Computed values

crystal	symmetry	system	method	calculated E_gap [eV]	measured
GaCd2NaO4	I-42m	-	GGA-PBEsol	1.0	-
pyrochlore Sc2Si2O7	Fd-3m	(111) biaxial strain, ε_∥ = -3%, ε_⊥ = 0	DD-RSH-CAM	7.7	-
Ba2PdGa	R3m	-	HSE06 hybrid DFT	0.0	-
Ag4CaBaS4	C2/m	-	AM05	0.7	-
TiTaAu	P4/nmm	-	HSE06 hybrid DFT	0.0	-
HfLi2Na2O4	C2/m	-	HSE06 hybrid DFT	4.9	-
Zn2MgO3	I-4m2	(001) plane strained biaxially by -1%	PBEsol+U	2.0	Zn2MgO3 (alloy, P63mc): band gap 3.99 eV (film, optical transmission)
PbMgZn2Se2Te2	Cm	on the lattice of PbZn2CdSe2Te2	B1WC	1.8	-
Ni2LuB2C	I4/mmm	uniaxial [001] strain of +1%	r2SCAN meta-GGA	0.0	unstrained Ni2LuB2C (I4/mmm): band gap 0 eV (a metal, no gap)
GaInPAs	Pmm2	uniaxial [001] strain of -2.4%	HSE06 hybrid DFT	1.2	-
CuScMg	P-62m	in the unit cell of MgScRh	HSE06 hybrid DFT	0.0	-
NiAlGe	F-43m	at 16 GPa	HSE06 hybrid DFT	0.0	-
La4Se3O4	Amm2	(010) plane strained biaxially by -0.8%	HSE06 hybrid DFT	2.0	unstrained La4Se3O4 (Amm2): band gap 1.89 eV (diffuse reflectance)
In2GeTe	I-42d	(001) plane strained biaxially by +0.8%	HISS	0.8	-
Al2ZnS4	P-42m	-	PBEsol+D3	2.9	Al2ZnS4 (layered hexagonal): band gap 4.36 eV
Bi4Ba3O9	R32	-	GW (G0W0 from r2SCAN)	2.2	-